Computed values

When chalcopyrite copper aluminum disulfide is calculated with DFT-PBE, the lattice constant a is 5.348 Å, the lattice constant c is 10.57 Å, the density is 3.397 g/cm³, the mean distance to the nearest neighbour is 2.296 Å and the shortest distance between two atoms is 2.284 Å. Experiment gives CuAlS2 (I-42d) a = 5.323 Å and a density of 3.47 g/cm³ (chalcopyrite).

When Mg3Li2Au (P-3m1) is calculated with DFT-PBEsol, the lattice constant a is 4.646 Å, the lattice constant c is 5.734 Å, the density is 4.397 g/cm³, the mean distance to the nearest neighbour is 2.776 Å and the shortest distance between two atoms is 2.737 Å.

When Nb2W2S5Se3 (Pm) is calculated with r²SCAN+D3(BJ), the lattice constant a is 5.697 Å, the lattice constant b is 3.295 Å, the lattice constant c is 12.61 Å, the density is 6.668 g/cm³, the mean distance to the nearest neighbour is 2.463 Å and the β of the conventional cell is 90.40 °.

We ran DFT-r2SCAN on a Zn_In center in InNa3O2 (Pmmm) (1 in 4) and found that its lattice constant a is 3.394 Å, its lattice constant b is 4.376 Å, its lattice constant c is 6.834 Å, its mean distance from the doped site to its 2 nearest neighbours is 1.768 Å and its change in volume per atom is -0.482 %.

We ran rev-vdW-DF2 on Bi4GeSnTe8 (C2/m) and found that its lattice constant a is 27.85 Å, its lattice constant b is 4.403 Å, its lattice constant c is 7.641 Å, its density is 7.290 g/cm³, its mean distance to the nearest neighbour is 3.070 Å and its β of the conventional cell is 95.34 °.

When a Pt_Cr center in CaCr2O4 (calcium chromite) (I41/amd) (1 in 8) is calculated with DFT-PBEsol, the lattice constant a is 6.043 Å, the lattice constant c is 9.015 Å, the mean distance from the doped site to its 6 nearest neighbours is 2.316 Å and the change in volume per atom is 1.606 %.

We ran DFT-r2SCAN on AuCuSn2 (R3) and found that its lattice constant a is 7.402 Å, its lattice constant c is 15.83 Å, its density is 9.906 g/cm³, its mean distance to the nearest neighbour is 2.651 Å and its mean distance from Au to its 8 nearest neighbours is 2.794 Å.

We ran PBE+D3(BJ) on Sn2S3Se (Pmc21) and found that its lattice constant a is 3.710 Å, its lattice constant b is 6.416 Å, its lattice constant c is 11.82 Å, its density is 4.871 g/cm³, its mean distance to the nearest neighbour is 2.606 Å and its mean spacing of the layers is 5.909 Å.

When AuBeSb (P63mc) is calculated with DFT-PBEsol, the lattice constant a is 4.342 Å, the lattice constant c is 7.202 Å, the density is 9.254 g/cm³, the mean distance to the nearest neighbour is 2.458 Å and the shortest distance between two atoms is 2.426 Å.

When a Nb_Ir center in 1T-iridium ditelluride (25% Nb) is calculated with PBE+D3(BJ), the lattice constant a is 3.840 Å, the lattice constant c is 5.822 Å, the mean distance from the doped site to its 6 nearest neighbours is 2.788 Å and the change in volume per atom is 3.612 %.

We ran DFT-PBE on calcite-type GaBO3 (R-3c) and found that its lattice constant a is 4.632 Å and its lattice constant c is 14.43 Å. In the lab, it shows a = 4.566, c = 14.176 Å (single crystal, 100 K, single-crystal X-ray diffraction).

When a Se_As center (site 1 of 3) in As3Ga2In2P (R3m) (1 in 12) is calculated with DFT-PBE, the lattice constant a is 4.200 Å, the lattice constant c is 41.11 Å, the mean distance from the doped site to its 4 nearest neighbours is 2.702 Å and the change in volume per atom is 1.078 %.

When a Cl_N center (site 2 of 2) in CN3Ti4 (Pmmm) (8.33% Cl) is calculated with DFT (LDA), the lattice constant a is 3.005 Å, the lattice constant b is 4.244 Å, the lattice constant c is 6.020 Å, the mean distance from the doped site to its 6 nearest neighbours is 2.323 Å and the change in volume per atom is 3.763 %.

We ran r²SCAN+D3(BJ) on an As_S center (site 4 of 6) in MoPdS6Ti (Cm) (1 in 18) and found that its lattice constant a is 11.57 Å, its lattice constant b is 3.162 Å, its lattice constant c is 9.917 Å, its mean distance from the doped site to its 3 nearest neighbours is 2.558 Å and its change in volume per atom is 1.032 %.

When Ga substituting for Ge in GeSiC2 (P-4m2) (1 in 8) is calculated with DFT-r2SCAN, the lattice constant a is 3.155 Å, the lattice constant c is 4.476 Å, the mean distance from the doped site to its 4 nearest neighbours is 2.012 Å and the change in volume per atom is 0.327 %.

We ran DFT-PBEsol on Ag2Ba2BiP (P-6m2) and found that its lattice constant a is 4.708 Å.